First-principles data

When La<sub>3</sub>Gd<sub>5</sub>O<sub>12</sub> [I2<sub>1</sub>2<sub>1</sub>2<sub>1</sub>] is calculated with HSE06, the calculated E<sub>g</sub> is 5.15 eV.

We ran HSE06 on CuNiF<sub>4</sub> [Cmmm] and found that its calculated E<sub>g</sub> is 3.67 eV.

We ran HSE06 on CuMgSi<sub>2</sub>O<sub>6</sub> [C2/c] and found that its calculated E<sub>g</sub> is 3.84 eV.

We ran HSE06 on Sc<sub>2</sub>O<sub>2</sub>Se [I4/mmm] and found that its calculated E<sub>g</sub> is 1.91 eV.

We ran HSE06 on Co<sub>12</sub>Ge<sub>4</sub>C [P4/mmm] and found that its calculated E<sub>g</sub> is 0.00 eV.

We ran r²SCAN on Pr<sub>5</sub>Ru<sub>19</sub>P<sub>12</sub> [P-62m] (remark: 4f levels left out) and found that its calculated E<sub>g</sub> is 0.00 eV.

When Sr<sub>2</sub>PtAu<sub>3</sub>Zn<sub>4</sub> [P-4m2] is calculated with r²SCAN, the calculated E<sub>g</sub> is 0.00 eV.

We ran r²SCAN on Cm<sub>4</sub>VO<sub>4</sub>Se<sub>4</sub> [C2/m] and found that its calculated E<sub>g</sub> is 0.91 eV.

We ran HSE06 on LiGdBr<sub>4</sub> [I4<sub>1</sub>/a] and found that its calculated E<sub>g</sub> is 4.62 eV.

We ran r²SCAN+rVV10 on Sr<sub>3</sub>Pd<sub>4</sub>Sb<sub>4</sub> [Immm] and found that its calculated E<sub>g</sub> is 0.00 eV.

We ran HSE06 on TlGeCl<sub>3</sub> [P2<sub>1</sub>/m] and found that its calculated E<sub>g</sub> is 3.98 eV.

We ran HSE06 on 1T-NbTe2 [P-3m1] and found that its calculated E<sub>g</sub> is 0.00 eV. Experimentally, NbTe2 (C2/m) has a band gap of 0 eV (a metal, no gap).

We ran HSE06 on FeAlF<sub>5</sub> [Immm] and found that its calculated E<sub>g</sub> is 4.61 eV.

When ScAgAl [P63/mmc] is calculated with r²SCAN, the calculated E<sub>g</sub> is 0.00 eV.

When BaCuH<sub>3</sub> [Cmc2<sub>1</sub>] is calculated with HSE06, the calculated E<sub>g</sub> is 2.44 eV.

When Na9U3Si4O20F2 [P2/m] is calculated with HSE06, the calculated E<sub>g</sub> is 2.01 eV.